Simulation summary

We ran PBEsol on TaNbN (P4/nmm) and found that its elastic constant C33 is 412.2 GPa, its elastic constant C44 is 92.32 GPa, its Drude plasma energy (mean over directions) is 5.371 eV, its Drude plasma energy (in the basal plane) is 6.241 eV, its Drude plasma energy (along c) is 2.942 eV and its resistivity times mean free path, ρλ (mean over directions) is 9.201 10⁻¹⁶ Ω m².

When ScCu2Si2 (I4/mmm) is calculated with PBEsol, the elastic constant C33 is 246.3 GPa, the elastic constant C44 is 87.12 GPa, the Poisson's ratio (Hill average) is 0.270, the longitudinal speed of sound in a polycrystal is 6.591 km/s, the transverse speed of sound in a polycrystal is 3.700 km/s and the elastic Debye temperature is 505.2 K.

We ran PBEsol on AlBNAs (R3m) (-2% uniaxial strain along [0001]) and found that its elastic constant C33 is 373.4 GPa, its elastic constant C44 is 72.78 GPa, its energy relative to the unstrained cell is 5.385 meV/atom, its uniaxial stress, positive in tension is -7.027 GPa, its Poisson's ratio (Hill average) is 0.234 and its longitudinal speed of sound in a polycrystal is 8.349 km/s.

In the lab, ZnSiAs2 (I-42d) shows a Debye temperature of 347 K (chalcopyrite, calorimetric, 0 K value, low-temperature specific heat). We ran PBEsol on chalcopyrite zinc silicon arsenide and found that its elastic constant C33 is 113.2 GPa, its elastic constant C44 is 57.92 GPa, its Poisson's ratio (Hill average) is 0.254, its longitudinal speed of sound in a polycrystal is 5.333 km/s, its transverse speed of sound in a polycrystal is 3.062 km/s and its elastic Debye temperature is 364.8 K.

As measured, CaPd2As2 (I4/mmm) has a Debye temperature of 276 K (ThCr2Si2-type, collapsed tetragonal, single crystal, calorimetric, low-temperature heat capacity). When CaPd2As2 (I4/mmm) is calculated with PBEsol, the elastic constant C33 is 157.6 GPa, the elastic constant C44 is 34.59 GPa, the Poisson's ratio (Hill average) is 0.362, the longitudinal speed of sound in a polycrystal is 4.434 km/s, the transverse speed of sound in a polycrystal is 2.063 km/s and the elastic Debye temperature is 261.2 K.

We ran PBEsol on HfW3Al2C2 (P3m1) and found that its elastic constant C33 is 338.0 GPa, its elastic constant C44 is 152.2 GPa, its Poisson's ratio (Hill average) is 0.245, its longitudinal speed of sound in a polycrystal is 5.492 km/s, its transverse speed of sound in a polycrystal is 3.193 km/s and its elastic Debye temperature is 440.5 K.

We ran PBEsol on silver aluminum disulfide (AgAlS2) (P3m1) (uniaxial [0001] strain of +1.5%) and found that its elastic constant C33 is 189.2 GPa, its elastic constant C44 is 25.11 GPa, its energy relative to the unstrained cell is 1.968 meV/atom, its uniaxial stress, positive in tension is 2.397 GPa, its Poisson's ratio (Hill average) is 0.308 and its longitudinal speed of sound in a polycrystal is 5.394 km/s.

We ran PBEsol on LaCsS2 (R-3m) and found that its elastic constant C33 is 68.33 GPa, its elastic constant C44 is 21.37 GPa, its Poisson's ratio (Hill average) is 0.271, its longitudinal speed of sound in a polycrystal is 3.974 km/s, its transverse speed of sound in a polycrystal is 2.227 km/s and its elastic Debye temperature is 233.7 K.

When ordered AlAs0.5Sb0.5 (P-4m2) (biaxially strained by +1% in the (001) plane) is calculated with PBEsol, the elastic constant C33 is 86.20 GPa, the elastic constant C44 is 42.79 GPa, the energy relative to the unstrained cell is 1.452 meV/atom, the mean in-plane stress, positive in tension is 0.895 GPa, the Poisson's ratio (Hill average) is 0.262 and the longitudinal speed of sound in a polycrystal is 5.101 km/s.

We ran r2SCAN on copper aluminium diselenide (CuAlSe2) (R-3m) and found that its elastic constant C33 is 253.9 GPa, its elastic constant C44 is 4.26 GPa and its Poisson's ratio (Hill average) is 0.367.

We ran PBEsol on Ti2RuC2N (P-3m1) and found that its elastic constant C33 is 442.8 GPa, its elastic constant C44 is 200.7 GPa, its Drude plasma energy (mean over directions) is 3.336 eV, its Drude plasma energy (in the basal plane) is 2.645 eV, its Drude plasma energy (along c) is 4.404 eV and its resistivity times mean free path, ρλ (mean over directions) is 11.34 10⁻¹⁶ Ω m².

We ran PBEsol on ordered Cd0.5Zn0.5Se (R3m) and found that its elastic constant C33 is 102.0 GPa, its elastic constant C44 is 17.65 GPa, its Poisson's ratio (Hill average) is 0.340, its longitudinal speed of sound in a polycrystal is 3.894 km/s, its transverse speed of sound in a polycrystal is 1.917 km/s and its elastic Debye temperature is 218.3 K.

Experiment gives Al6Ru (Cmcm) a Debye temperature of 458 K (polycrystal, calorimetric, T³ term of the heat capacity below 3 K). When Al6Ru (R-3) is calculated with PBEsol, the elastic constant C33 is 201.7 GPa, the elastic constant C44 is 76.09 GPa, the Poisson's ratio (Hill average) is 0.262, the longitudinal speed of sound in a polycrystal is 7.160 km/s, the transverse speed of sound in a polycrystal is 4.069 km/s and the elastic Debye temperature is 547.4 K.

When In2CuNi3 (P-6m2) is calculated with PBEsol, the elastic constant C33 is 219.4 GPa, the elastic constant C44 is 45.10 GPa, the Drude plasma energy (mean over directions) is 4.190 eV, the Drude plasma energy (in the basal plane) is 3.679 eV, the Drude plasma energy (along c) is 5.059 eV and the resistivity times mean free path, ρλ (mean over directions) is 13.91 10⁻¹⁶ Ω m².

We ran PBEsol on ZnBeSe2 (R3m) (biaxially strained by +1.5% in the (0001) plane) and found that its elastic constant C33 is 137.4 GPa, its elastic constant C44 is 33.85 GPa, its energy relative to the unstrained cell is 3.522 meV/atom, its mean in-plane stress, positive in tension is 2.087 GPa, its Poisson's ratio (Hill average) is 0.265 and its longitudinal speed of sound in a polycrystal is 4.859 km/s.

We ran PBEsol on Ta3HfC4 (P4/mmm) and found that its elastic constant C33 is 687.4 GPa, its elastic constant C44 is 182.8 GPa, its Poisson's ratio (Hill average) is 0.221, its longitudinal speed of sound in a polycrystal is 6.559 km/s, its transverse speed of sound in a polycrystal is 3.927 km/s and its elastic Debye temperature is 578.0 K.

Experiment gives SiC (3C, F-43m) at ambient pressure a Debye temperature of 1200 K. Experiment gives SiC (phase not stated) at ambient pressure a Poisson's ratio of 0.19 (298 K), a longitudinal speed of sound of 13.06 km/s and a transverse speed of sound of 7750 m/s, or 7.75 km/s (ceramic, ultrasonic pulse-echo). We ran PBEsol on wurtzite silicon carbide (pressure: 6 GPa) and found that its elastic constant C33 is 580.0 GPa, its elastic constant C44 is 152.0 GPa, its Poisson's ratio (Hill average) is 0.195, its longitudinal speed of sound in a polycrystal is 12.27 km/s, its transverse speed of sound in a polycrystal is 7.555 km/s and its elastic Debye temperature is 1149 K.

We ran PBEsol on AlB2-type lutetium diboride and found that its elastic constant C33 is 361.2 GPa, its elastic constant C44 is 189.6 GPa, its Poisson's ratio (Hill average) is 0.131, its longitudinal speed of sound in a polycrystal is 6.590 km/s, its transverse speed of sound in a polycrystal is 4.293 km/s and its elastic Debye temperature is 631.6 K.

In the lab, unstrained MgH2O2 (brucite, trigonal, P-3m1) shows a C33 of 46.3 GPa (single crystal, 300 K, Brillouin scattering) and a C44 of 21.7 GPa (single crystal, 300 K, Brillouin scattering). When brucite (MgH2O2) (biaxially strained by +3% in the (0001) plane) is calculated with PBE+D3(BJ), the elastic constant C33 is 69.27 GPa, the elastic constant C44 is 29.18 GPa, the energy relative to the unstrained cell is 8.060 meV/atom, the mean in-plane stress, positive in tension is 5.547 GPa and the Poisson's ratio (Hill average) is 0.168.

We ran r2SCAN on HfNb3N4 (P-6m2) and found that its elastic constant C33 is 651.0 GPa, its elastic constant C44 is 171.3 GPa, its Poisson's ratio (Hill average) is 0.243, its longitudinal speed of sound in a polycrystal is 7.683 km/s, its transverse speed of sound in a polycrystal is 4.479 km/s and its elastic Debye temperature is 667.7 K.

We ran PBEsol on B2NP (P-4m2) (uniaxial [001] strain of -1%) and found that its elastic constant C33 is 505.4 GPa, its elastic constant C44 is 253.2 GPa, its energy relative to the unstrained cell is 1.242 meV/atom, its uniaxial stress, positive in tension is -4.527 GPa, its Poisson's ratio (Hill average) is 0.150 and its longitudinal speed of sound in a polycrystal is 12.75 km/s.

Measurements on GaN (P63mc) find a C33 of 398 GPa (wurtzite, single crystal, bulk), a C44 of 105 GPa (wurtzite, single crystal, bulk), a Poisson's ratio of 0.23 (wurtzite), a microindentation hardness of 10.2 GPa (wurtzite), a longitudinal speed of sound of 8 km/s (wurtzite) and a transverse speed of sound of 4.444 km/s (single crystal, average of measured single-crystal elastic constants). We ran PBEsol on gallium(III) nitride (GaN) and found that its elastic constant C33 is 383.3 GPa, its elastic constant C44 is 92.09 GPa, its Poisson's ratio (Hill average) is 0.259, its Vickers hardness (empirical estimate) is 16.34 GPa, its longitudinal speed of sound in a polycrystal is 7.374 km/s and its transverse speed of sound in a polycrystal is 4.204 km/s.

When ordered Ga0.5Al0.5P (P3m1) (uniaxial [0001] strain of -2%) is calculated with PBEsol, the elastic constant C33 is 185.7 GPa, the elastic constant C44 is 38.79 GPa, the energy relative to the unstrained cell is 4.258 meV/atom, the uniaxial stress, positive in tension is -3.344 GPa, the Poisson's ratio (Hill average) is 0.277 and the longitudinal speed of sound in a polycrystal is 6.831 km/s.

In the lab, Mg (P63/mmc) at ambient pressure shows a C44 of 16.4 GPa (experimental value quoted from the AIP Handbook), a Poisson's ratio of 0.291, a longitudinal speed of sound of 5.8 km/s (isotropic material) and a transverse speed of sound of 3.1 km/s (293 K). In the lab, Mg (hcp, P63/mmc) at ambient pressure shows a Debye temperature of 400 K. In the lab, Mg (hexagonal, P63/mmc) at ambient pressure shows a C33 of 58.7 GPa (single crystal). When hcp magnesium metal (pressure: 0.5 GPa) is calculated with PBEsol, the elastic constant C33 is 73.13 GPa, the elastic constant C44 is 19.50 GPa, the Poisson's ratio (Hill average) is 0.276, the longitudinal speed of sound in a polycrystal is 6.120 km/s, the transverse speed of sound in a polycrystal is 3.402 km/s and the elastic Debye temperature is 401.3 K.

When lithium hexafluoroarsenate (LiAsF6) (R-3) is calculated with PBEsol, the elastic constant C33 is 56.88 GPa, the elastic constant C44 is 20.96 GPa, the longitudinal speed of sound in a polycrystal is 3.514 km/s, the transverse speed of sound in a polycrystal is 2.279 km/s and the elastic Debye temperature is 325.5 K.

We ran PBEsol on barium carbonate (BaCO3) (R3m) (uniaxial [0001] strain of +1.5%) and found that its elastic constant C33 is 40.33 GPa, its elastic constant C44 is 19.77 GPa, its energy relative to the unstrained cell is 0.147 meV/atom, its uniaxial stress, positive in tension is 0.364 GPa, its Poisson's ratio (Hill average) is 0.287 and its longitudinal speed of sound in a polycrystal is 4.268 km/s.

We ran PBEsol on O3-NaScO2 (R-3m) and found that its elastic constant C33 is 175.4 GPa, its elastic constant C44 is 51.38 GPa, its Poisson's ratio (Hill average) is 0.223, its longitudinal speed of sound in a polycrystal is 7.695 km/s, its transverse speed of sound in a polycrystal is 4.595 km/s and its elastic Debye temperature is 668.4 K.

When epsilon-zirconium dihydride (I4/mmm) is calculated with PBE, the elastic constant C33 is 153.6 GPa, the elastic constant C44 is 36.30 GPa, the Poisson's ratio (Hill average) is 0.384, the longitudinal speed of sound in a polycrystal is 5.614 km/s, the transverse speed of sound in a polycrystal is 2.435 km/s and the elastic Debye temperature is 391.0 K.

Experimentally, unstrained ZnO (P63mc) has a C33 of 210.9 GPa (single crystal, 300 K), a Poisson's ratio of 0.34 and a longitudinal speed of sound of 6.4 km/s (300 K). Experimentally, unstrained ZnO (hexagonal, P63mc) has a C44 of 44 GPa. When zinc(II) oxide (ZnO) (biaxially strained by +1.2% in the (0001) plane) is calculated with PBEsol, the elastic constant C33 is 193.6 GPa, the elastic constant C44 is 37.57 GPa, the energy relative to the unstrained cell is 1.732 meV/atom, the mean in-plane stress, positive in tension is 2.541 GPa, the Poisson's ratio (Hill average) is 0.368 and the longitudinal speed of sound in a polycrystal is 5.838 km/s.

When delafossite silver indium oxide is calculated with PBEsol, the elastic constant C33 is 320.8 GPa, the elastic constant C44 is 11.13 GPa and the Poisson's ratio (Hill average) is 0.383.

As measured, unstrained BeO (P63mc) has a Poisson's ratio of 0.25 (ceramic) and a longitudinal speed of sound of 11.5 km/s (ceramic, sample density 2.84 g/cm3, not fully dense). As measured, unstrained BeO (bromellite, P63mc) has a C44 of 153 GPa (298 K). As measured, unstrained BeO (wurtzite, P63mc) has a C33 of 491.6 GPa (298 K, ultrasonic). We ran PBEsol on alpha-beryllia (biaxially strained by -1.5% in the (0001) plane) and found that its elastic constant C33 is 507.7 GPa, its elastic constant C44 is 134.8 GPa, its energy relative to the unstrained cell is 5.751 meV/atom, its mean in-plane stress, positive in tension is -8.503 GPa, its Poisson's ratio (Hill average) is 0.228 and its longitudinal speed of sound in a polycrystal is 12.08 km/s.

When MgB2 (P6/mmm) is measured, the Poisson's ratio is 0.181 (ceramic, resonant ultrasound spectroscopy) and the Debye temperature is 750 K (calorimetric, from zero-field background analysis, specific heat). When AlB2-type magnesium diboride is calculated with LDA, the elastic constant C33 is 288.0 GPa, the elastic constant C44 is 81.86 GPa, the Poisson's ratio (Hill average) is 0.181, the longitudinal speed of sound in a polycrystal is 11.04 km/s, the transverse speed of sound in a polycrystal is 6.891 km/s and the elastic Debye temperature is 1078 K.